Task: estimate the r2SCAN result for Ag5SbSe4 in C2/m.
Answer: mean atomic volume 22 A^3/atom

Q: What does r2SCAN give for Si in P42/mnm?
A: The mean atomic volume is 23 A^3/atom.
When Si (Fd-3m) is measured, the volume is 20.02 Å³/atom (300 K, diffraction).

Task: estimate the r2SCAN result for Mo3RuIrPt in Amm2.
Answer: mean atomic volume 15 A^3/atom

Q: What does SevenNet-l3i5 (machine-learned potential) give for IrPd3 in Pm-3m?
A: The mean atomic volume is 15 A^3/atom.

Task: estimate the EAM (force field) result for TiFe3Al2 in P4/mmm (-2.4% biaxial strain in the (001) plane) (remark: doubtful: it relaxed to a cell whose proportions differ from the given one's by over 8%).
Answer: mean atomic volume 15 A^3/atom

Q: What does PBEsol give for ordered Rb0.5Li0.5HBrCl in C2 (uniaxially strained by -1.2% along [010])?
A: The mean atomic volume is 25 A^3/atom.

Q: What does vdW-DF-cx give for ordered Mg0.5Cd0.25Zn0.25O in P3m1 (under biaxial strain of -1.2% in the (0001) plane)?
A: The mean atomic volume is 13 A^3/atom.

Q: What does PBEsol give for CrGaB2O6 in R-3?
A: The mean atomic volume is 9 A^3/atom.